crystal & symmetry & system & functional & result & expt. \\
\hline
cubic CoO & Fm$\bar{3}$m, cubic & kelvin: 600 & PBEsol+DMFT on the frontier bands at 600 K, paramagnetic & paramagnet's gap by DMFT on the frontier bands 2.5 eV; paramagnet's lasting local moment along one axis by DMFT on the frontier bands 3 μB & - \\
Sr$_{2}$ZrNbO$_{6}$ & P2$_{1}$/c, monoclinic & bands: r2scan, kelvin: 600 & r2SCAN+DMFT on the frontier bands at 600 K, paramagnetic & paramagnet's gap by DMFT on the frontier bands 0.0 eV; paramagnet's lasting local moment along one axis by DMFT on the frontier bands 0.5 μB & - \\
BaRu$_{2}$O$_{7}$ & C2, monoclinic & bands: r2scan, kelvin: 600 & r2SCAN+DMFT on the frontier bands at 600 K, paramagnetic & paramagnet's gap by DMFT on the frontier bands 2.4 eV; paramagnet's lasting local moment along one axis by DMFT on the frontier bands 2 μB; instantaneous local moment along one axis by DMFT on the frontier bands 1.97 μB & - \\
O3-LiVO$_{2}$ & - & bands: r2scan, kelvin: 600 & r2SCAN+DMFT on the frontier bands at 600 K, paramagnetic & paramagnet's gap by DMFT on the frontier bands 2.2 eV; paramagnet's lasting local moment along one axis by DMFT on the frontier bands 2 μB & - \\
α-AgF$_{2}$ & Pbca, orthorhombic & bands: r2scan, kelvin: 600 & r2SCAN+DMFT on the frontier bands at 600 K, paramagnetic & paramagnet's gap by DMFT on the frontier bands 1.7 eV; paramagnet's lasting local moment along one axis by DMFT on the frontier bands 1 μB; instantaneous local moment along one axis by DMFT on the frontier bands 0.99 μB & AgF2 (alpha-AgF2, Pbca): band gap 2.2 eV (ceramic, spectroscopic ellipsometry) \\